Calculated properties

With PBE+U, we obtain for Ni2CrVO6 in P21/m an E_form of -1.78 eV atom⁻¹.
With PBE+D3(BJ), we obtain for c-BN a hole effective mass (harmonic mean over directions) of 0.523 m₀.
With DFT (PBE), we obtain for TiSi3Ge4 in P-43m a m_e* of 0.45 m₀.
Calculations on ScYAl2O6 in P-3m1 with MACE-MPA-0 (machine-learned potential) (remark: without LO-TO splitting) yield a highest optical phonon frequency at Γ of 790 1/cm.
With r2SCAN meta-GGA, we obtain for Hf3Si8Ti5 in Pmm2 a density of electronic states g(E) within roughly 0.4 eV on either side of the Fermi level of 0.469 states/eV per atom.
With PET-OMat-S (machine-learned potential), we obtain for CSi9 in Imm2 a K_0 of 97 GPa.
Calculations on Sb2Te3 in R-3m with PBE+D3 (remark: without LO-TO splitting) yield a highest optical phonon frequency at Γ of 165 1/cm. Experiment gives it a highest zone-centre phonon of 165 cm⁻¹ (rhombohedral, Raman spectroscopy).
Calculations on C2HfSi in P3m1 with DFT (PBEsol) yield a ρ of 7.343 g cm⁻³, a mean NN distance of 1.985 Å, a unit-cell edge length a of 3.304 Å, a unit-cell edge length c of 16.55 Å and an average distance from the Hf site to its 4 nearest neighbors of 2.119 Å.
Calculations on BaBi2Mg2 in P-3m1 (biaxially strained by +3% in the (0001) plane) with DFT (PBE) yield a total energy per atom referenced to zero strain of 11.82 meV atom⁻¹ and an average in-plane stress (tensile positive) of 1.775 GPa.
Calculations on Mo2Se8TaW in Cm (+0.75% axial strain in the [010] direction) with DFT-LDA (remark: doubtful) yield a density of electronic states g(E) within roughly 0.4 eV on either side of the Fermi level of 0.267 states/eV per atom.
With PET-OMat-S (machine-learned potential), we obtain for YbZrWO6 in P4mm a lowest zone-center optical phonon frequency (negative if imaginary) of -99.24 1/cm.
With WC, we obtain for AlLuTa2O8 in P2 a calculated VBM–CBM gap of 3.61 eV.
Calculations on GePd6Si2 in P-62m (+3% biaxial strain parallel to (0001), zero out-of-plane strain) with r2SCAN meta-GGA (remark: doubtful) yield a total energy per atom referenced to zero strain of 29.47 meV atom⁻¹.
Calculations on Al2GeO6Sn in R3 (biaxially strained by +2.4% in the (0001) plane) with DFT (PBEsol) yield a unit-cell edge length a of 5.225 Å, a unit-cell edge length c of 13.45 Å, a ρ of 5.345 g cm⁻³, a mean NN distance of 1.958 Å, a shortest Sn–neighbor distance in the first coordination shell of 2.331 Å and a largest Sn–ligand distance in the first coordination shell of 2.331 Å.
Calculations on InNbO6Sr2 in Fm-3m with r2SCAN meta-GGA yield a calculated VBM–CBM gap of 4.09 eV.
With DFT (PBE), we obtain for CaC2-type BaO2 (biaxially strained by -2% in the (110) plane) (remark: without LO-TO splitting) a highest optical phonon frequency at Γ of 895 1/cm. As measured, unstrained BaO2 (I4/mmm) has a highest zone-centre phonon of 843 cm⁻¹ (powder, Raman).